Compound & Space group & Case & Functional & Remark & Cell volume per atom [Å³ per atom] & experiment \\
\hline
titanium niobium aluminum carbide (TiNbAlC) & P-3m1, no. 164 & - & PET-OMAD-S (machine-learned potential) & - & 14.0 & - \\
scandium gallium nitride (Sc3GaN4) & Fmmm, no. 69 & - & r2SCAN meta-GGA & - & 11.0 & - \\
CuCoPtNi intermetallic & Pmmm, no. 47 & - & DFT (PBEsol) & - & 11.9 & - \\
TaMo & Cmmm & +0.8% biaxial strain in the (001) plane & MACE-MPA-0 (machine-learned potential) & - & 16.9 & - \\
gadolinium cobalt boride (GdCoB4) & Pbam, no. 55 & - & PBE+U & - & 9.7 & - \\
Ge6STe5 & P1, no. 1 & - & SevenNet-0 (machine-learned potential) & - & 28.1 & - \\
Si4Ge3C & P-43m, no. 215 & - & PET-MAD-S 1.6 (machine-learned potential) & - & 18.0 & - \\
Zn8S5Se3 & P3m1, no. 156 & under uniaxial strain of +2% in the [1-100] direction & DFT (PBEsol) & - & 20.6 & - \\
Ti3C2Si & P63/mmc & - & MACE-MPA-0 (machine-learned potential) & - & 12.0 & volume 11.89 Å³/atom (diffraction) \\
CoPdSbAs & Pmm2, no. 25 & +2.4% equibiaxial strain in (001) & DFT (PBEsol) & - & 17.0 & - \\
manganese chromium oxide (MnCr2O4) & I41md, no. 109 & - & rigid-ion Morse (force field) & doubtful & 11.0 & MnCr2O4 (Fd-3m): volume 10.72 Å³/atom (diffraction) \\
W3MoFe8 intermetallic & P3m1, no. 156 & +1% equibiaxial strain in (10-10) & DFT (PBE) & doubtful & 12.4 & - \\
AuAg4In3 intermetallic & P-6m2, no. 187 & - & r2SCAN meta-GGA & - & 20.3 & - \\
tungsten molybdenum selenide (WMoSe4) & P-6m2, no. 187 & - & DFT-LDA & - & 19.4 & - \\
Si2CGe & R3m, no. 160 & - & PET-OMAD-S (machine-learned potential) & - & 15.0 & - \\
Ga5Al3P3As5 & P3m1 & - & PET-OMAD-S (machine-learned potential) & - & 21.8 & - \\